First-principles data

At the r2SCAN+U level, ordered W0.5Mo0.5O3 [P3] shows a modulus of rigidity (G) of 41 GPa and a Young's modulus E of 111 GPa.

According to DFT-r2SCAN, zirconium nickel hydride (ZrNiH3) [Cmcm] has a net magnetic moment μ of 0.0 Bohr magnetons per atom.

According to the study of a defect (r2SCAN, against HSE06's band edges), an interstitial H atom (H_i) in copper gallium tantalum nitride (CuGa2TaN4) [Pmn21] has a defect formation energy E_f (EF at midgap, most favorable chemical potentials) of 1.02 eV.

At the DFT-r2SCAN level, BeGaAl2GeN5 [C2221] shows a density of 4.51 g/cc, a formation energy ΔEcp relative to the most competing phases of 34 meV per atom and a cohesive energy of the solid of 5.22 eV/atom.

At the DFT-r2SCAN level, ordered K0.5Na0.5Ta0.5Nb0.5O3 [P42mc] shows a net magnetic moment μ of 0.0 Bohr magnetons per atom.

According to RPBE, a (113) slab of Ti-Au-Zn-Ga compound Ti3Au2ZnGa6 [P4/mmm] (slab: large) has a RPBE ΔE_ads(*H) of -0.06 eV.

At the DFT-r2SCAN level, silver ruthenium oxide (Ag2Ru2O7) [Fd-3m] shows a net magnetic moment μ of 0.1 Bohr magnetons per atom.

According to DFT-HSE06, gallium telluride (GaTe) [R-3m] has a computed direct gap Eg^dir of 1.24 eV and a computed band-gap energy (incl. SOC) of 0.69 eV. Measurements on GaTe (P63/mmc) find a smallest direct gap of 1.45 eV (film, optical transmission). Measurements on GaTe (monoclinic layered, C2/m) find a band gap of 1.66 eV (photoluminescence).